Ti6C (space group P-31m), on the lattice of Hf6C by SOGGA -> N(E) within ~0.2 eV of E_F 1.208 states/eV per atom
Sb2Zn (space group P-3m1) by LDA -> N(E) within ~0.2 eV of E_F 0.432 states/eV per atom, Fermi-surface average of v_F 8.661 10⁵ m/s
PdPt7 (space group Fm-3m), +1.5% (001) biaxial strain by LDA -> N(E) within ~0.2 eV of E_F 1.930 states/eV per atom
Ir7Hg (space group Fm-3m) by BLYP -> N(E) within ~0.2 eV of E_F 1.042 states/eV per atom
Co4CuPd (space group P-6), uniaxial strain ε = +0.8% along [11-20] by r2SCAN -> N(E) within ~0.2 eV of E_F 0.731 states/eV per atom, spin polarisation of the electronic states near the Fermi level -62.55 %, largest single-site spin moment (m_max) 1.955 Bohr magnetons
Cl4FK2V (space group P4/mmm) by rSCAN -> N(E) within ~0.2 eV of E_F 0.343 states/eV per atom, spin polarisation of the electronic states near the Fermi level 100 %, largest single-site spin moment (m_max) 1.822 Bohr magnetons
MnO2 (space group Pnnm) by LDA -> N(E) within ~0.2 eV of E_F 0.251 states/eV per atom, largest single-site spin moment (m_max) 2.572 Bohr magnetons; vs experiment: MnO2 (P42/mnm): ordered moment = 2.34 μB (for Mn)
Al5Cu4 (space group P-1) by r2SCAN -> N(E) within ~0.2 eV of E_F 0.286 states/eV per atom
FeMnPdRh (space group I-4m2), pressure: 6 GPa by r2SCAN (remark: doubtful: it relaxed to a cell whose proportions differ from the given one's by over 8%) -> N(E) within ~0.2 eV of E_F 0.418 states/eV per atom, Fermi-surface average of v_F 4.755 10⁵ m/s, spin polarisation of the electronic states near the Fermi level 22.58 %, largest single-site spin moment (m_max) 3.973 Bohr magnetons
Co2Cu3Zr3 (space group P-62m), under uniaxial strain of -2.25% in the [0001] direction, other dimensions fixed by MS-PBEl -> N(E) within ~0.2 eV of E_F 0.831 states/eV per atom
OTiZr3 (space group Pm-3m) by SCAN -> N(E) within ~0.2 eV of E_F 0.830 states/eV per atom
AsBaNa6 (space group R-3m), using the BaNa6Sb cell parameters by r2SCAN -> N(E) within ~0.2 eV of E_F 0.465 states/eV per atom
CaLaPt2Si4 (space group Amm2), using the CaLaNi2Si4 cell parameters by N12 -> N(E) within ~0.2 eV of E_F 0.340 states/eV per atom
CuHfMn2 (space group P4/mmm) by WC -> N(E) within ~0.2 eV of E_F 1.083 states/eV per atom, Fermi-surface average of v_F 2.389 10⁵ m/s, spin polarisation of the electronic states near the Fermi level -52.93 %, largest single-site spin moment (m_max) 2.344 Bohr magnetons
Al4Co2Cu (space group C2/m) by r2SCAN+rVV10 -> N(E) within ~0.2 eV of E_F 0.498 states/eV per atom, spin polarisation of the electronic states near the Fermi level -46.68 %, largest single-site spin moment (m_max) 1.250 Bohr magnetons
Pd4SbSn (space group P4mm), using the Ag4SnSb cell parameters by LDA -> N(E) within ~0.2 eV of E_F 0.500 states/eV per atom
NbIrNiAl (space group P42/mmc) by r2SCAN -> N(E) within ~0.2 eV of E_F 0.632 states/eV per atom
GeSbTa (space group P4/nmm) by PBEsol -> N(E) within ~0.2 eV of E_F 0.296 states/eV per atom
BHfIr6Zr (space group F-43m), -1.5% (001) biaxial strain by PBEsol -> N(E) within ~0.2 eV of E_F 0.368 states/eV per atom, ΔE vs. the undeformed cell 12.13 meV atom⁻¹, ⟨σ_∥⟩ (tension positive) -8.928 GPa
SrAu2GaAl (space group I-4m2) by HSE06 -> N(E) within ~0.2 eV of E_F 0.406 states/eV per atom
rutile O2Ru by PBEsol+SOC -> N(E) within ~0.2 eV of E_F 0.596 states/eV per atom
PdCu2Te6 (space group P-31m), +0.5% biaxial strain in the (0001) plane by r2SCAN-L -> N(E) within ~0.2 eV of E_F 0.545 states/eV per atom
BaO6PbTa2 (space group P4/mmm), +2% (001) biaxial strain by HSE06 -> N(E) within ~0.2 eV of E_F 0.223 states/eV per atom
InTi3 (space group I4/mmm) by LDA (VWN) -> N(E) within ~0.2 eV of E_F 1.010 states/eV per atom, Fermi-surface average of v_F 2.380 10⁵ m/s
AgRuNi2C (space group P4/mmm) by PBEsol -> N(E) within ~0.2 eV of E_F 1.111 states/eV per atom, arithmetic mean of the Voigt and Reuss shear moduli 92.66 GPa, Young's modulus (Voigt–Reuss–Hill average) 245.7 GPa, C11 363.3 GPa, C12 175.6 GPa, C13 130.7 GPa
Cd3GeO (space group Pm-3m), using the Ca3GeO cell parameters by AM05 -> N(E) within ~0.2 eV of E_F 0.411 states/eV per atom
Hf2TiW3C2 (space group P3m1) by BLYP -> N(E) within ~0.2 eV of E_F 0.957 states/eV per atom
AlAuNi2 (space group F-43m), using the Ni2AuSn cell parameters by r2SCAN -> N(E) within ~0.2 eV of E_F 0.705 states/eV per atom, Fermi-surface average of v_F 4.823 10⁵ m/s, largest single-site spin moment (m_max) 0.001 Bohr magnetons
Cu5GaZn2 (space group I4/mmm), uniaxial strain ε = +2.4% along [110] by r2SCAN -> N(E) within ~0.2 eV of E_F 0.262 states/eV per atom, ΔE vs. the undeformed cell 0.148 meV atom⁻¹, tension-positive uniaxial stress 0.564 GPa
IrTi (space group P4/mmm), +3.6% shear, axes [001] and [100] by PBEsol -> N(E) within ~0.2 eV of E_F 0.964 states/eV per atom, Fermi-surface average of v_F 4.364 10⁵ m/s, ΔE vs. the undeformed cell 4.639 meV atom⁻¹, shear stress component 2.859 GPa
Sr3Cu2O5 (space group Cmmm) by r2SCAN -> N(E) within ~0.2 eV of E_F 0.213 states/eV per atom
In3PtZr4 (space group P4/mmm) by optPBE-vdW -> N(E) within ~0.2 eV of E_F 0.729 states/eV per atom